DFT results

formula, symmetry, case, experiment, method, remark, result
wurtz-kesterite copper zinc silicon sulfide, -, (010) surface, -, the study of adsorption in HSE06+D4 (starting from r²SCAN's structures), -, adsorption energy ΔE_O calculated with HSE06+D4 1.89 eV; adsorption energy ΔE_S calculated with HSE06+D4 0.83 eV; oxygen adsorption energy minus sulfur adsorption energy using HSE06 with the D4 dispersion correction 1.062 eV
Mo6GaGe, Pm-3, (210) surface, -, r2SCAN, -, electron work function 4.41 eV
orthorhombic HfGeTe₃, Pnma, -, -, r²SCAN+rVV10, -, crystal density 6.65 g/cc; formation energy ΔEcp relative to the most competing phases 40 meV atom⁻¹; energy of cohesion 4.23 eV per atom
hexagonal LiTaO₂, P6₃/mmc, -, -, HSE06, -, calculated min. direct gap 2.71 eV
trigonal Ge₃TeS₂, P3m1, -, -, vdW-DF3-opt2, -, cell volume per atom 22.6 A^3/atom
CaLa2Ni6, P6/mmm, -, -, r2SCAN, the magnetic order is undecided, magnetic moment 0.00 Bohr magnetons per atom
orthorhombic ZrMnSi₂, Immm, (101) surface, -, r2SCAN, -, electron work function 3.36 eV
cubic Hf₃Al₃C, Fd3̄m, (211) surface, -, r2SCAN, -, surface energy per unit area 1.94 J m-2
Ruddlesden-Popper Sr₂HfO₄, -, neutral vacant oxygen site, -, r2SCAN, -, change in net magnetic moment per vacancy 0.00 Bohr magnetons
orthorhombic Sr₃AlSb₃, Cmce, (001) surface, -, r2SCAN, -, surface energy per unit area 0.37 J m-2
In2SnBr6, R3, -, -, r²SCAN with spin-orbit coupling, -, r2SCAN spin splitting at the valence band maximum 17 meV; VBM k-linear spin-splitting strength (r2SCAN+SOC) 0.07 eV Å; Rashba-like share of the spin pattern at the top of the valence band (r2SCAN meta-GGA) 71 %; fraction of the valence-band-edge spin texture along a single axis (r2SCAN) 47 %; overall uniaxial spin fraction at the valence band maximum in r²SCAN 47 %
tetragonal Pt₂Ge, I4/mmm, "(001) surface, slab: large", -, RPBE, -, RPBE adsorption energy of H -0.31 eV; RPBE adsorption energy of S -0.773 eV; hydrogen adsorption energy minus sulfur adsorption energy calculated with the RPBE functional 0.47 eV
hexagonal Zr₂GaO, P6₃/mmc, -, -, r2SCAN, -, magnetic moment 0.00 Bohr magnetons per atom
Zn4Sn4O11, P1, neutral O vacancy, -, r2SCAN, -, change in net magnetic moment per vacancy 0.00 Bohr magnetons
tetragonal ordered Cd₀.₇₅Zn₀.₂₅Te, I4̄2m, -, -, HSE06 with spin-orbit coupling, -, linear spin-splitting coefficient at the conduction band minimum (HSE06) 0.01 eV Å; Rashba contribution to the spin texture at the conduction band edge (HSE06) 0.00 %; valley splitting at the valence band maximum (HSE06) 0.000 meV; offset of the smallest direct gap above the band gap from the HSE06 hybrid functional with spin-orbit interaction 0.00 eV
monoclinic BaZnAs₂O₇, P2₁/c, -, "volume = 14.57 Å³/atom (293 K, diffraction)", r2SCAN, -, cell volume per atom 14.7 A^3/atom
hexagonal Cr₅Ge₃C, P6₃/mcm, -, -, r²SCAN+rVV10, -, bulk modulus 85 GPa
trigonal CdI, P3̄m1, (0001) surface, -, band alignment in G0W0 (on r²SCAN's bands), -, E_vac − E_VBM at the G0W0 level 6.75 eV; electron affinity from one-shot GW 3.84 eV; G₀W₀ band-edge margin for HER at pH 7 0.19 eV; O₂/H₂O redox energy at pH 7 relative to the G0W0 quasiparticle VBM 1.49 eV; G₀W₀ minimum band-edge margin for overall water splitting at neutral pH on the lowest-energy surface 0.19 eV
Zr3Ir, I-42m, -, -, r2SCAN, -, E_f -0.57 eV per atom
rhombohedral La₂SbI₂, R3̄m, -, -, rev-vdW-DF2, -, cell volume per atom 38.7 A^3/atom
trigonal GeAs₄Te₇, P3̄m1, -, -, r²SCAN+D4, -, E_f 0.01 eV per atom
orthorhombic magnesium silicon nitride, Pna2₁, -, "band gap = 5.6 eV (wurtzite-type superstructure, orthorhombic, powder, X-ray absorption and emission spectroscopy)", evGW0, -, calculated VBM–CBM gap 6.51 eV
monoclinic Zn₂SeO₅, C2/c, -, -, "r²SCAN for the defects, against the other code's G0W0 band edges", -, n-type Fermi-level limit below the G₀W₀ conduction band edge 0.05 eV
Gd7Sc8VO16, R-3m, -, -, r2SCAN, -, bulk modulus 112 GPa